Simulation summary

## HfNb$_2$N$_3$ (space group P$\bar{6}$m2)
PET-MAD-S 1.6 (machine-learned potential) results
c$_{44}$: 169.1 GPa
isotropic Poisson ratio (VRH): 0.204
polycrystalline P-wave velocity: 6.904 km s⁻¹
transverse elastic wave velocity in the polycrystal: 4.210 km s⁻¹
Debye characteristic temperature from elastic data: 623.7 K

## BeHg$_5$Se$_4$Te$_2$ (space group P3m1)
PET-OMAD-S (machine-learned potential) results
c$_{44}$: 12.46 GPa
isotropic Poisson ratio (VRH): 0.404
polycrystalline P-wave velocity: 2.821 km s⁻¹
transverse elastic wave velocity in the polycrystal: 1.131 km s⁻¹
Debye characteristic temperature from elastic data: 124.7 K

## LiNbO3-type ZnSnO3 (space group R3c)
DFT (LDA) results
remark: doubtful: it includes the strain energy of another functional's geometry
formation energy from the elements: -1.87 eV atom⁻¹

## NbTiCN (space group P2/m)
PET-OMat-S (machine-learned potential) results
VRH shear modulus G: 153.7 GPa
isotropic Young's modulus in the Voigt–Reuss–Hill (VRH) scheme: 387.8 GPa
isotropic Poisson ratio (VRH): 0.262
polycrystalline P-wave velocity: 8.524 km s⁻¹
transverse elastic wave velocity in the polycrystal: 4.843 km s⁻¹
Debye characteristic temperature from elastic data: 730.5 K
measured: NbTiCN (alloy, Fm-3m): Young's modulus = 460 GPa (sound velocity), Poisson's ratio = 0.22 (sound velocity)

## Cu$_2$CoSiSe$_2$Te$_2$ (space group C2)
mBEEF results
remark: not the ground state
magnetization M: 0.37 μ_B/atom

## V$_3$S$_5$Se (space group Cm)
DFT-r2SCAN results
density of states within about 0.2 eV of the Fermi energy: 0.497 states/eV per atom

## TaTiVCu (space group Ama2)
WC results
density of states within about 0.4 eV of the Fermi energy: 1.086 states/eV per atom

## GeSi$_{11}$ (space group P3m1)
GFN1-xTB (tight binding) results
computed band gap: 0.40 eV

## Hg5S2Se3 (space group R3m)
BLYP+D3 results
volume: 27.4 Å^3/atom

## Zn$_2$Sn$_2$P$_3$Sb (space group C2)
DFT-r2SCAN results
computed band gap: 0.66 eV

## Zr2AuAg (space group Cmmm), on the lattice of Zr2AuZn
r2SCAN+rVV10 results
density of states within about 0.2 eV of the Fermi energy: 0.878 states/eV per atom
Fermi velocity averaged over the Fermi surface: 5.495 10⁵ m/s

## Pd$_4$Au (space group Immm), +1% biaxial strain in the (010) plane
PET-OMAD-S (machine-learned potential) results
remark: without LO-TO splitting
top zone-centre optical mode: 209 cm⁻¹

## SrPb$_3$O$_4$ (space group I4mm)
DFT-PBEsol results
remark: doubtful: it relaxed to a cell whose proportions differ from the given one's by over 8%
formation energy from the elements: -1.48 eV atom⁻¹

## Cd$_2$Zn$_2$SSe$_3$ (space group Amm2)
PET-MAD-S 1.6 (machine-learned potential) results
formation energy from the elements: -0.82 eV atom⁻¹

## Ba2Co3IrAs4 (space group C222)
DFT-PBEsol results
remark: doubtful: it relaxed to a cell whose proportions differ from the given one's by over 8%
volume: 19.3 Å^3/atom

## Mo$_4$ZnAlC$_2$ (space group P$\bar{6}$m2)
SOGGA11 results
formation energy from the elements: -0.24 eV atom⁻¹

## Ta2Ti2GeSi (space group P4mm)
OFR2 results
volume: 15.7 Å^3/atom

## SrTa$_2$Si$_2$C (space group P4/mmm)
DFT-r2SCAN results
formation energy from the elements: -0.51 eV atom⁻¹

## NbZn2Ag (space group P4/mmm), on the lattice of NbAu2Ag
DFT-r2SCAN results
electron-phonon resistivity at 300 K: 21.7 uOhm cm

## Ti$_2$Ge$_5$C$_7$ (space group R3m), +1.2% biaxial strain in the (0001) plane
r2SCAN+D3(BJ)-ATM results
volume: 12.4 Å^3/atom

## Mg2ZnO3 (space group P21/m)
DFT-HSE06 results
computed E$_g$^dir: 5.036 eV

## HfCuZn$_4$ (space group P6/mmm), on the lattice of HfPdZn4
DFT-PBEsol results
density of states within about 0.2 eV of the Fermi energy: 0.401 states/eV per atom
Drude ħω_p (rms average over x, y and z): 5.696 eV
in-plane Drude plasma frequency: 4.939 eV
unscreened plasma frequency along c: 6.967 eV
ρ × λ (directional average): 10.94 10⁻¹⁶ Ω m²
(ρλ)_ab: 13.51 10⁻¹⁶ Ω m²

## TiVMoSnS8 (space group P2/m)
rVV10 results
density of states within about 0.4 eV of the Fermi energy: 0.540 states/eV per atom
degree of spin polarisation around E$_F$: 37.84 %
VRH shear modulus G: 24.86 GPa
isotropic Young's modulus in the Voigt–Reuss–Hill (VRH) scheme: 62.32 GPa
highest Γ-point phonon frequency of the simulation cell: 335.8 cm⁻¹
largest on-site spin moment: 1.135 Bohr magnetons

## Ba$_2$SrCaS$_4$ (space group P2/m)
sX-LDA results
volume: 27.7 Å^3/atom

## FePd$_4$Au (space group Pmmm)
PET-OMat-S (machine-learned potential) results
volume: 15.3 Å^3/atom

## TaMoW$_2$ (space group Fm$\bar{3}$m)
DFT-PBEsol results
remark: without LO-TO splitting
top zone-centre optical mode: 226 cm⁻¹

## KHg$_2$AlS$_4$ (space group I222), at 0.5 GPa
DFT-r2SCAN results
unit-cell edge length a: 6.449 Å
unit-cell parameter b: 7.533 Å
unit-cell edge length c: 8.419 Å
calculated density: 4.835 g/cm3
average distance from each atom to its closest neighbor: 2.429 Å
shortest bond length from Al to its first coordination sphere: 2.266 Å

## AlZr$_2$Ti (space group P4/mmm), on the lattice of MgZr2Ti
DFT-HSE06 results
density of states within about 0.2 eV of the Fermi energy: 0.638 states/eV per atom
Fermi velocity averaged over the Fermi surface: 3.836 10⁵ m/s

## Mo3S5Se (space group P3m1)
optPBE-vdW results
computed E$_g$^dir: 1.084 eV

## Ba$_2$AgAs (space group R$\bar{3}$m), on the lattice of Ba2AgP
HLE16 results
computed E$_g$^dir: 1.466 eV

## ZrNbP (space group I4/mmm)
PET-OMat-S (machine-learned potential) results
volume: 17.4 Å^3/atom
measured: ZrNbP (Pnma): volume = 17.08 Å³/atom (diffraction)

## In3Ga2AlN6 (space group Pmm2)
PET-OMat-S (machine-learned potential) results
VRH shear modulus G: 75.94 GPa
isotropic Young's modulus in the Voigt–Reuss–Hill (VRH) scheme: 193.6 GPa
isotropic Poisson ratio (VRH): 0.275
empirically estimated Vickers hardness: 11.47 GPa
polycrystalline P-wave velocity: 6.349 km s⁻¹
transverse elastic wave velocity in the polycrystal: 3.539 km s⁻¹